Simulation summary

TmMn2Ge2 in I4/mmm, -1.5% biaxial strain in the (110) plane
functional: HSE03
calculated band gap: 0.00 eV

Cu2SiS2Te in Imm2, #44, at the lattice parameters of Cu2GeS2Te
functional: PBE0
calculated band gap: 2.24 eV

Y8C2BiSb3 in Amm2, #38
functional: HSE
calculated band gap: 0.00 eV

AgTl5 in P4/mmm, #123
functional: r²SCAN
calculated band gap: 0.00 eV

YLuTi2O7 in C2
functional: LC-ωPBE
calculated band gap: 11.09 eV

Ag7Ga2 in P-3m1, #164, [0001] axis strained uniaxially by +2%
functional: r²SCAN
calculated band gap: 0.00 eV

C18H10F6 in P-1, at 6 GPa
functional: DD-PBE0
calculated band gap: 1.82 eV

Cr4C3O in Cmmm, #65
functional: HSE
calculated band gap: 0.00 eV

WTlOCl4 in C2/m, #12
functional: rev-vdW-DF2
remark: doubtful: a missing or small moment may come from starting with too little spin, or none
calculated band gap: 0.00 eV

CdSnAs2 in Ama2, #40, under biaxial strain of +1.5% in the (001) plane
functional: GGA-PBEsol
calculated band gap: 0.00 eV
expt.: unstrained CdSnAs2 (I-42d): band gap = 0.26 eV

Co4Al3 in I4/mmm, #139
functional: BLYP
calculated band gap: 0.00 eV

In2GaN3 in P3m1, on the lattice of In2AlN3
functional: r²SCAN
calculated band gap: 0.42 eV

Magnéli phase Ti9O17, under biaxial strain of -2% in the (010) plane
functional: GGA-PBEsol
calculated band gap: 0.00 eV

Ta2W3Mo2 in R-3m, #166, under biaxial strain of +2% in the (0001) plane
functional: HSE12s
calculated band gap: 0.00 eV

C18H22Al2O4Se2 in P-1, #2
functional: HSE06+D3
calculated band gap: 4.85 eV

MgCdS2 in P3m1, #156, under biaxial strain of +2% in the (10-10) plane
functional: GGA-PBEsol
calculated band gap: 1.70 eV